Calculated properties

FeCo(0 1 0) slab in #38, 6.0 Å slab by GGA-PBE → magnetic moment per atom 2.2 μB per atom
InGaNAs in R3m, (11-20) surface, 3.8 Å film by r²SCAN → CBM depth below vacuum 3.6 eV
ZnRu2Ge in #123, neutral zinc antisite on the germanium site, relative to the pure elements, supercell of 32 atoms by SevenNet-l3i5 (machine-learned potential) → defect formation enthalpy ΔHf 0.5 eV
Si-I(1 1 0) slab, d_slab = 5.8 Å, hydrogen termination by GGA-PBEsol → CBM depth below vacuum 3.4 eV
A-Ce2O3(0001) slab, 17.8 Å slab by GGA-PBEsol → ⟨dNN⟩ 2.356 angstrom, slab thickness between the outermost nuclei 16.11 angstrom, min. internuclear distance 2.290 angstrom
ordered Sc0.75Al0.25N(1 0 0) slab in #139, 11.0 Å slab by r²SCAN → VBM depth below vacuum 3.7 eV
BiSb3S2Te4 in Cm, neutral Te vacancy (site 4 of 4), 30-atom cell, from the pure elements by PBE+D3(BJ) → defect formation enthalpy ΔHf 1.6 eV
ordered GaAs0.5Sb0.5 in #156, neutral antimony antisite on the gallium site (next to 1 As and 3 Sb), 36-atom host supercell by LDA → largest local spin magnetic moment μ_spin 0.000 Bohr magnetons
Nb6AlSn in Pm-3 by GGA-PBEsol (remark: doubtful: the cell and its end members may not have kept one structure) → E_mix (ref. Nb3Al and Nb3Sn, both Pm-3n) 2.480 meV per atom
CdO(0 0 1) slab in #136, 7.2 Å slab by PBEsol+D3 (remark: doubtful: it includes the strain energy of another functional's geometry) → surface formation energy 1.3 J/m² [lab value: CdO (Fm-3m): mean surface energy 0.5 J/m² (rough surface enthalpy from heat of dissolution of powder, heat of solution calorimetry)]
Mg2SnSiN4 in I-4, neutral Mg vacancy (site 2 of 2), 40-atom cell, from the pure elements by MACE-MPA-0 (machine-learned potential) → defect formation enthalpy ΔHf 5.0 eV
TaSbV2O10 in #75 by GGA-PBEsol → a-axis lattice constant 6.735 angstrom, lattice parameter c 3.914 angstrom
ordered Ga0.75Al0.25N in #156, substitutional cadmium on the aluminum site, +3% (0001) epitaxial strain, dopant fraction 1/4 by GGA-PBEsol → largest local spin magnetic moment μ_spin 0.140 Bohr magnetons
elpasolite LaNaCs2Cl6 in #225 by GGA-PBEsol → a-axis lattice constant 10.90 angstrom [lab value: a = 10.992 Å (elpasolite (cubic K2NaAlF6 type), powder X-ray diffraction)]
wurtzite CuCl in P63mc, (11-20) surface, 7.5 Å film by rVV10 (remark: doubtful: it includes the strain energy of another functional's geometry) → surface formation energy 0.3 J/m²
TiGeSi in C2/c, (001) surface, 6.5 Å film by GGA-PBE → DOS within ~0.2 eV of EF 0.970 states/eV per atom
tetragonal InTe in I4/mcm by MACE-MPA-0 (machine-learned potential) → volume 34 Å3/atom [lab value: InTe (Fm-3m): volume 29.22 Å³/atom (diffraction)]
Fe3C, (100)-oriented film, thickness t ≈ 8 Å by PW91 → magnetic moment per atom 1.5 μB per atom
Na2SO4-V, neutral interstitial sodium, 42-atom host supercell by r²SCAN → theoretical largest energy gap near the Fermi level 5.822 eV, theoretical energy gap between occupied and unoccupied states 0.000 eV
ordered In1.5Ga0.5O3 in #146, substitutional lead on the indium site (site 3 of 3), 1 out of 12 by GGA-PBEsol → energy of substitution 2.2 eV
high-pressure rhombohedral KO3Cl, substitutional barium on the potassium site, 1 out of 7 by revPBE (remark: doubtful) → total magnetic moment per cell 1 Bohr magnetons
ordered Hf0.5Zr0.5O2 in #115, neutral interstitial zirconium, 24-atom host supercell by r²SCAN → theoretical largest energy gap near the Fermi level 2.314 eV, theoretical energy gap between occupied and unoccupied states 1.204 eV
MoReO6 in #123 by GGA-PBEsol → a-axis lattice constant 3.764 angstrom, lattice parameter c 7.545 angstrom, ρ_calc 5.874 g/cm3, ⟨dNN⟩ 1.869 angstrom, average distance between Mo and its 6 nearest neighbours 1.896 angstrom
Cs3Sn2PbBr9 in P-3m1 by GGA-PBE → theoretical band-gap energy 1.0 eV
RuRhGa2 in Fm-3m, neutral Ru vacancy, 32-atom cell, from the pure elements by GGA-PBEsol (remark: doubtful) → defect formation enthalpy ΔHf 0.6 eV
thortveitite-type In2Ge2O7(1 1 0) slab in #12, 15.7 Å slab by GGA-PBEsol → ⟨dNN⟩ 1.827 angstrom, slab thickness between the outermost nuclei 15.09 angstrom, min. internuclear distance 1.726 angstrom
SnGe2Si3N8 in #6, neutral silicon antisite on the germanium site (site 1 of 2), 42-atom host supercell by GGA-PBE → mean outward NN displacement Δr around the defect -0.096 angstrom, largest host-atom relaxation distance 0.173 angstrom
HfGeO4(1 0 0) slab in #119, 5.8 Å slab by GGA-PBE → CBM depth below vacuum 4.0 eV
BiSbSeTe2 in #160, two-dimensional (2D) nanosheet, number of layers: 2 by HSE06@PBE → theoretical band-gap energy 0.7 eV
LiVO2 in R-3m by AM05 → DOS within ~0.2 eV of EF 0.532 states/eV per atom, ⟨vF⟩ 2.891 10⁵ m/s
Al2InAs2Sb(0 1 0) slab in #44, 6.4 Å slab by r2SCAN+D3(BJ) (remark: doubtful) → E_vac − EF 4.9 eV
Al2GaSb3 in #156, substitutional tin on the antimony site (next to 1 Al and 3 Ga), 1 out of 12 by r²SCAN → a-axis lattice constant 4.354 angstrom, lattice parameter c 10.72 angstrom, average bond length at the dopant site (4 nearest neighbors) 2.646 angstrom, change in average atomic volume 0.086 %